DFT results

Crystal & Symmetry & Case & Theory & Remark & Calculated band-gap energy [eV] & observed \\
\hline
monoclinic Ba₂BiTaO₆ & - & -4.5% uniaxial strain along [010], other dimensions held & r2SCAN & - & 2.5 & Ba2BiTaO6 (R-3): band gap = 3.2 eV (film, 40 nm, optical absorption) \\
americium arsenide AmAs & R3̄m, No. 166 & - & HSE06 & not the ground state & 0.0 & - \\
MgLuNi4 & F-43m & - & LDA & - & 0.0 & - \\
In2HfSiO7 & Cm & - & DD-r²SCANH & - & 5.7 & - \\
niobium monoxide & I4̄m2, No. 119 & - & HSE06 & - & 0.0 & NbO (phase not stated): band gap = 0 eV (a metal, no gap) \\
BaAu2VSe4 & I222 & spins alternating (001) planes & HSE06 & doubtful & 0.4 & - \\
Ag2InNiF8 & P2/m & - & rev-vdW-DF2 & - & 0.0 & - \\
Hg1 Pb1 S1 Se1 & P2/m, No. 10 & - & WC & - & 0.0 & - \\
iron palladium platinum telluride Fe₂PdPtTe₈ & C2/m, No. 12 & -1% biaxial strain in the (001) plane & r2SCAN & - & 0.0 & - \\
nickel chromium tin oxide NiCr₂SnO₆ & R3, No. 146 & - & SCAN0 & - & 5.7 & - \\
wolframite indium niobate & - & - & WC & - & 3.3 & - \\
Mg2Al3GaTe8 & C2 & - & LDA & - & 1.6 & - \\